Simulation summary

With r²SCAN, we obtain for PbTiSiO5 in C2/c a net magnetic moment μ of 0.00 μ_B/atom.

With r²SCAN+U with independent particles and r²SCAN+U's gap, at long wavelengths, we obtain for CoMnO3 in R-3 (gap: own, wavelength: 589, thickness: 500) an index of refraction n(λ → ∞) at the independent-particle level of 2.77 and a static birefringence Δn (IPA) of 0.117.

Calculations on Fe3CoN in Pm-3m with r²SCAN yield a mean atomic volume of 10.7 A^3/atom.

Calculations on orthorhombic lanthanum vanadate (LaVO4) in Cmcm, No. 63 with r²SCAN yield a bulk modulus K of 93 GPa. In the lab, LaVO4 (P21/c) shows a bulk modulus of 106 GPa (equation of state).